HISS run on Ni₄PdCo in Cmmm (remark: doubtful: the cell isn't fully relaxed) finished: theoretical band gap E_g = 0.00 eV
GFN1-xTB (tight binding) run on Pt₂ZrSSe₅ in P3m1, +1.5% axial strain in the [0001] direction (remark: doubtful: it relaxed to a cell whose proportions differ from the given one's by over 8%) finished: mean atomic volume = 19.9 Å^3/atom
SevenNet-0 (machine-learned potential) run on ordered MgSe₀.₈Te₀.₂ in R3m finished: elastic stiffness constant C44 = 14.36 GPa, VRH Poisson's ratio = 0.324, polycrystalline longitudinal sound velocity = 4.446 km/s, polycrystalline shear wave velocity = 2.269 km/s, Debye temperature (elastic) = 248.4 K
HSE run on CuTaTi₂ in P4/mmm (remark: doubtful: it includes the strain energy of another functional's geometry) finished: heat of formation = 0.07 eV/atom
HSE run on GaNa₄Br₅ in I4/m finished: crystal density = 3.325 g/cc, average nearest-neighbor distance ⟨d_NN⟩ = 2.981 Å, a-axis length = 9.602 Å, c-axis lattice parameter = 6.080 Å, mean Na-site bond distance (CN = 6) = 3.022 Å
GGA-PBEsol run on AlHf₃N₂ in Immm (remark: without LO-TO splitting) finished: ω_max(Γ) = 551 cm-1
HSE run on CoYH₆ in R3̄m (remark: without LO-TO splitting) finished: ω_max(Γ) = 2049 cm-1
HSE run on CuFr₂Br₅ in P4/mmm (remark: doubtful: it relaxed to a cell whose proportions differ from the given one's by over 8%) finished: theoretical band gap E_g = 0.51 eV
HSE12s run on In₂GaZnAu₄Ba₂ in C222, (001) biaxial strain, ε = +2% finished: mean atomic volume = 25.4 Å^3/atom
r²SCAN run on Fr2CdH4 in I4/mmm finished: mean atomic volume = 21.5 Å^3/atom
MACE-MPA-0 (machine-learned potential) run on WCo2Cu in I4/mmm finished: wavenumber of the lowest-lying optical phonon at the Brillouin zone centre (negative if imaginary) = 147.2 cm-1
PET-OMAD-S (machine-learned potential) run on ZrSr₆Se₈ in Fm3̄m finished: wavenumber of the lowest-lying optical phonon at the Brillouin zone centre (negative if imaginary) = 64.13 cm-1, mean phonon thermal conductivity κ_ph at a temperature of 300 K = 3.438 W/mK, isotopically pure lattice thermal conductivity κ_pure at 300 K, averaged over x, y and z = 3.488 W/mK
r²SCAN run on Ag3O in P-31m finished: mean atomic volume = 15.2 Å^3/atom [experiment: volume = 15.16 Å³/atom (diffraction)]
rev-vdW-DF2 run on PtSSe in P3m1, at p = 6 GPa finished: mean atomic volume = 17.9 Å^3/atom
LDA run on Ru₂YGe₂ in I4/mmm finished: heat of formation = -0.67 eV/atom
r²SCAN run on Ta₄Ti₄SiGe₃ in Amm2, (100) biaxial strain, ε = +1.2% finished: wavenumber of the lowest-lying optical phonon at the Brillouin zone centre (negative if imaginary) = -45.62 cm-1
r²SCAN run on BaTiP2S8 in P-3, +3% biaxial strain in the (0001) plane finished: strain energy = 10.23 meV atom⁻¹, average in-plane stress (σ_xx + σ_yy)/2 (tensile > 0) = 2.328 GPa
r2SCAN+rVV10 run on HfY₂MgO₆ in R3 finished: theoretical band gap E_g = 5.32 eV
PBEsol+DMFT run on AlCuNiZr in P6̄m2 (remark: doubtful: differences from other cells or methods may come from unequal k-meshes, smearings or other settings) finished: largest local d moment surviving at long times in the paramagnet = 0.063 μ_B, max. instantaneous d moment = 1.006 μ_B, quasiparticle mass enhancement = 1.087
r2SCAN+rVV10 run on ZrGeS₃Te in P3m1, in the ZrSnS₃Te lattice (remark: without LO-TO splitting) finished: ω_max(Γ) = 332 cm-1
PET-OMat-S (machine-learned potential) run on AlCu₂Rh in F4̄3m finished: wavenumber of the lowest-lying optical phonon at the Brillouin zone centre (negative if imaginary) = 154.4 cm-1
r²SCAN run on Rh₂LaGe₂ in I4/mmm finished: room-temperature resistivity = 22.1 uOhm cm
GGA-PBEsol run on LN-type TiZnO₃, (0001) biaxial strain, ε = +3% (remark: without LO-TO splitting) finished: ω_max(Γ) = 734 cm-1
HSE06+BSE run on TaZrScO₆ in P4₂nm, (001) biaxial strain, ε = -2.4% finished: lowest direct exciton binding energy = 0.424 eV, BSE refractive index at 589 nm = 2.284